## OZn, (10$\bar{1}$0)-oriented surface, 11.4 Å thick film
PBE results
ionization energy: 5.79 eV
experiment: ionisation energy 7.82 eV ((10-10) face)

## GaP, (110)-oriented surface, 11.5 Å thick film
PW91 results
ionization energy: 5.40 eV
experiment: ionisation energy 6.01 eV ((110) face)

## ordered Hf$_{0.5}$Zr$_{0.5}$O$_2$ (space group Pc), (010)-oriented surface, 5.2 Å thick film
HSE06@PBE results
ionization energy: 8.51 eV

## SbScSeTe$_2$, two-dimensional crystal
r2SCAN results
remark: doubtful
ionization energy: 5.33 eV

## TiO2 (space group Pnma), (010) surface, 3.8 Å film
PBE results
ionization energy: 7.81 eV
experiment: TiO2 (phase not stated): ionisation energy 7.3 eV

## ordered Cs$_{0.5}$Na$_{0.5}$F (space group R$\bar{3}$m), (11$\bar{2}$0)-oriented surface, 9.5 Å thick film
PBE results
ionization energy: 5.41 eV

## HLiO (space group P4/nmm), two-dimensional crystal, N = 2 layers
HSE06+D4 results
ionization energy: 6.14 eV

## Sb2Te3 (space group R-3m), sheet, 2 layers
LDA results
ionization energy: 4.77 eV

## Cs2TiBrICl4 (space group I4mm), (100) surface, 7.4 Å film
B3LYP results
ionization energy: 7.09 eV

## InGaTe2 (space group R-3m), (11-20) surface, 4.2 Å film
PW91 results
ionization energy: 5.19 eV

## BrInO (space group Pmmn), two-dimensional crystal, N = 2 layers
PBE+D3(BJ) results
ionization energy: 7.17 eV

## C$_2$SbV (space group R3m), two-dimensional crystal, 1 monolayer
HSE06 results
remark: doubtful: the step to a band edge, which was taken from another method's bands, may not hold here
ionization energy: 6.33 eV

## NbReS$_4$, Ta-for-Nb substitution ($\mathrm{Ta_{Nb}}$) in a sheet, doped with 16.7% tantalum
PBEsol results
ionization energy: 5.81 eV

## ordered Hg$_{0.5}$Zn$_{0.5}$Se$_{0.5}$Te$_{0.5}$ (space group P3m1), (11$\bar{2}$0)-oriented surface, 8.5 Å thick film
LDA results
ionization energy: 5.42 eV

## Ge2SiC (space group P3m1), (11-20) surface, 3.5 Å film
PBE results
ionization energy: 4.91 eV

## AlAs, slab model of the (110) surface, thickness of about 10 Å, with substitution of the outermost As by Sb
PBE0@PBE results
ionization energy: 5.46 eV